DFT results

Formula  Space group  Case  experiment  Functional  Remark  Result
ilmenite-type manganese metastannate  -  ε_biax = -0.75% in the (0001) plane  -  r2SCAN meta-GGA  doubtful  theoretical smallest direct gap 1.052 eV
Ni₄ZrSrP₄  C2/m, monoclinic  ε_biax = -0.5% in the (100) plane  -  PET-OMat-S (machine-learned potential)  -  volume 14.1 Å³ per atom
half-Heusler yttrium platinum bismuth  -  -  -  revPBE  -  shear modulus (Hill average) 39.47 GPa; Young's modulus (Hill average) 102.2 GPa; elastic constant C11 135.0 GPa; elastic constant C12 57.17 GPa; elastic constant C44 39.86 GPa; Poisson's ratio (Hill average) 0.295
hafnium(IV) silicate  F4̄3m, cubic  -  HfSiO4 (I41/amd): formation enthalpy -2050 kJ/mol (powder, 298 K, drop solution calorimetry)  SevenNet-l3i5 (machine-learned potential)  -  energy of formation -3.07 eV per atom
Ni₂Cs₂Ge₂O₇  P3̄1m, trigonal  -  -  r2SCAN meta-GGA  -  largest spin moment on one atom 1.700 μB
TiSiC₂  P3m1, trigonal  -  -  PET-OMat-S+D3(BJ) (machine-learned potential)  -  shear modulus (Hill average) 66.47 GPa; Young's modulus (Hill average) 177.9 GPa; elastic constant C11 334.2 GPa; elastic constant C12 113.1 GPa; elastic constant C13 96.65 GPa; elastic constant C33 364.6 GPa
CSi3  P3m1  -2.4% uniaxial strain along [0001]  -  GGA-PBEsol  -  volume 14.4 Å³ per atom
MoSTe  R3m  +2% uniaxial strain along [1-100], other dimensions held  -  r2SCAN+D3(BJ)  -  energy relative to the unstrained cell 4.463 meV/atom; uniaxial stress, positive in tension 3.318 GPa